Computed values

triclinic Gd₄Y₁₂O₂₃ (space group #1) by r²SCAN (remark: the magnetic order is undecided) -> maximum atomic magnetic moment μ_max 6.86 μB, net magnetization 0.00 T, ferromagnetic stabilization energy relative to the lowest competing magnetic order -1 meV per magnetic atom
monoclinic CuMg₂₀MnO₂₄ (space group #10) by r²SCAN+U -> maximum atomic magnetic moment μ_max 2.64 μB, net magnetization 0.00 T, ferromagnetic stabilization energy relative to the lowest competing magnetic order -1 meV per magnetic atom
Ca46Sc3Al17 (space group P1) by r²SCAN -> maximum atomic magnetic moment μ_max 0.43 μB, net magnetization 0.00 T, absolute spin polarisation at the Fermi level 0.00 %
orthorhombic Ca₂FeCr₂TiO₈ (space group #31) by r²SCAN (remark: the magnetic order is undecided) -> maximum atomic magnetic moment μ_max 3.60 μB, net magnetization 0.16 T, absolute spin polarisation at the Fermi level 100 %, ferromagnetic stabilization energy relative to the lowest competing magnetic order -45 meV per magnetic atom
cubic LiReO₃ (space group #204) by r²SCAN -> maximum atomic magnetic moment μ_max 0.62 μB, net magnetization 0.00 T, absolute spin polarisation at the Fermi level 0.00 %, ferromagnetic stabilization energy relative to the lowest competing magnetic order -51 meV per magnetic atom
monoclinic Nb₃MoCo₂Ni₂Si₄ (space group #6) by r²SCAN -> maximum atomic magnetic moment μ_max 0.97 μB, net magnetization 0.00 T, absolute spin polarisation at the Fermi level 0.00 %, ferromagnetic stabilization energy relative to the lowest competing magnetic order -11 meV per magnetic atom
orthorhombic BaGdO₂F (space group #74) by r²SCAN (remark: the magnetic order is undecided) -> maximum atomic magnetic moment μ_max 6.84 μB, net magnetization 0.00 T, ferromagnetic stabilization energy relative to the lowest competing magnetic order -1 meV per magnetic atom
LiMoIn26P26 (space group F-43m) by r²SCAN+rVV10 -> maximum atomic magnetic moment μ_max 3.46 μB, net magnetization 0.04 T, ferromagnetic stabilization energy relative to the lowest competing magnetic order 15 meV per magnetic atom
triclinic NaCr₄Rh(CO)₂₀(C₂HNF₂)₃(CN)F₂ (space group #1) by r²SCAN+rVV10 -> maximum atomic magnetic moment μ_max 1.38 μB, net magnetization 0.04 T
chalcopyrite CuFeS₂ by r²SCANh -> maximum atomic magnetic moment μ_max 3.59 μB, net magnetization 0.00 T; vs experimental value: ordered moment 3.85 μB (chalcopyrite, tetragonal, for Fe, powder neutron diffraction)
triclinic CrV₂O₄ (space group #1) by r²SCAN (remark: the magnetic order is undecided) -> maximum atomic magnetic moment μ_max 2.81 μB, net magnetization 0.32 T, absolute spin polarisation at the Fermi level 38 %, ferromagnetic stabilization energy relative to the lowest competing magnetic order -157 meV per magnetic atom
orthorhombic CaTi₂VSb₄ (space group #69) by r²SCAN -> maximum atomic magnetic moment μ_max 0.86 μB, net magnetization 0.00 T, absolute spin polarisation at the Fermi level 0.00 %, ferromagnetic stabilization energy relative to the lowest competing magnetic order -5 meV per magnetic atom
orthorhombic Fe₃Co₅NiGaSi₂ (space group #31) by r²SCAN -> maximum atomic magnetic moment μ_max 3.11 μB, net magnetization 1.50 T, absolute spin polarisation at the Fermi level 25 %, ferromagnetic stabilization energy relative to the lowest competing magnetic order 9 meV per magnetic atom
rhombohedral Co₂Ir₃ (space group #166) by r²SCAN -> maximum atomic magnetic moment μ_max 2.08 μB, net magnetization 0.00 T, absolute spin polarisation at the Fermi level 0.00 %, ferromagnetic stabilization energy relative to the lowest competing magnetic order -68 meV per magnetic atom
hexagonal CsNb₆W₃Si₁₈N₃₆ (space group #187) by r²SCAN (remark: the magnetic order is undecided) -> maximum atomic magnetic moment μ_max 0.21 μB, net magnetization 0.01 T, absolute spin polarisation at the Fermi level 62 %
cubic Ta₃CrC₄ (space group #221) by GGA-PBEsol -> maximum atomic magnetic moment μ_max 1.85 μB, net magnetization 0.28 T, absolute spin polarisation at the Fermi level 9 %, ferromagnetic stabilization energy relative to the lowest competing magnetic order 51 meV per magnetic atom
monoclinic NiV₂O₆ (space group #12) by r²SCAN+U (remark: the magnetic order is undecided) -> maximum atomic magnetic moment μ_max 1.69 μB, net magnetization 0.21 T, ferromagnetic stabilization energy relative to the lowest competing magnetic order 0.0 meV per magnetic atom
hexagonal Ca₂₇SnC₂₇Se₈ (space group #187) by B3LYP (remark: the magnetic order is undecided) -> maximum atomic magnetic moment μ_max 0.65 μB, net magnetization 0.02 T
monoclinic Mn₃Ga₇ (space group #12) by r²SCAN -> maximum atomic magnetic moment μ_max 3.40 μB, net magnetization 0.22 T, absolute spin polarisation at the Fermi level 9 %
TiF2 (space group Pnma) by r²SCAN -> maximum atomic magnetic moment μ_max 1.35 μB, net magnetization 0.00 T, ferromagnetic stabilization energy relative to the lowest competing magnetic order -12 meV per magnetic atom
monoclinic Ba₂Fe₂O₅ (space group #4) by r²SCAN+U -> maximum atomic magnetic moment μ_max 3.81 μB, net magnetization 0.00 T, ferromagnetic stabilization energy relative to the lowest competing magnetic order -249 meV per magnetic atom; vs experimental value: BaFeO2.5 (monoclinic vacancy-ordered perovskite, P21/c): ordered moment 3.8 μB (for Fe, 300 K, neutron powder diffraction)
triclinic LiNb₄O₈ (space group #2) by r²SCAN (remark: the magnetic order is undecided) -> maximum atomic magnetic moment μ_max 0.15 μB, net magnetization 0.07 T, absolute spin polarisation at the Fermi level 34 %
SrLaCuGaO5 (space group Cm) by r²SCAN -> maximum atomic magnetic moment μ_max 0.50 μB, net magnetization 0.00 T, ferromagnetic stabilization energy relative to the lowest competing magnetic order -85.8 meV per magnetic atom
tetragonal LaFe₂P₂ (space group #139) by r²SCAN -> maximum atomic magnetic moment μ_max 2.34 μB, net magnetization 0.00 T, absolute spin polarisation at the Fermi level 0.00 %, ferromagnetic stabilization energy relative to the lowest competing magnetic order -107 meV per magnetic atom
rhombohedral Na₃Dy₄Cu₂₄BeO₃₂ (space group #146) by r²SCAN+U (remark: 4f moments left out) -> maximum atomic magnetic moment μ_max 0.59 μB, net magnetization 0.00 T, ferromagnetic stabilization energy relative to the lowest competing magnetic order -53 meV per magnetic atom
trigonal Ca₇MgV₄O₁₂ (space group #156) by HSE -> maximum atomic magnetic moment μ_max 2.22 μB, net magnetization 0.00 T, ferromagnetic stabilization energy relative to the lowest competing magnetic order -116 meV per magnetic atom
rhombohedral Tl₄Ru₆O₁₉ (space group #146) by r²SCAN -> maximum atomic magnetic moment μ_max 1.15 μB, net magnetization 0.01 T, absolute spin polarisation at the Fermi level 36 %, ferromagnetic stabilization energy relative to the lowest competing magnetic order -84 meV per magnetic atom
orthorhombic CuMg₄O₅ (space group #58) by r²SCAN+U -> maximum atomic magnetic moment μ_max 0.66 μB, net magnetization 0.00 T, ferromagnetic stabilization energy relative to the lowest competing magnetic order -51 meV per magnetic atom
tetragonal ZrVGe (space group #139) by r²SCAN -> maximum atomic magnetic moment μ_max 1.26 μB, net magnetization 0.00 T, absolute spin polarisation at the Fermi level 0.00 %, ferromagnetic stabilization energy relative to the lowest competing magnetic order -48 meV per magnetic atom
triclinic Ni(C₄H₆N₈)(N₃)₂ (space group #2) by r²SCAN (remark: the magnetic order is undecided) -> maximum atomic magnetic moment μ_max 1.61 μB, net magnetization 0.09 T, ferromagnetic stabilization energy relative to the lowest competing magnetic order 0.0 meV per magnetic atom
sarcopside-type Ni₃(PO₄)₂ by r²SCAN+U (remark: the magnetic order is undecided) -> maximum atomic magnetic moment μ_max 1.72 μB, net magnetization 0.17 T, ferromagnetic stabilization energy relative to the lowest competing magnetic order -5 meV per magnetic atom
trigonal CaCrTeO₆ (space group #163) by r²SCAN -> maximum atomic magnetic moment μ_max 1.64 μB, net magnetization 0.00 T, ferromagnetic stabilization energy relative to the lowest competing magnetic order -1 meV per magnetic atom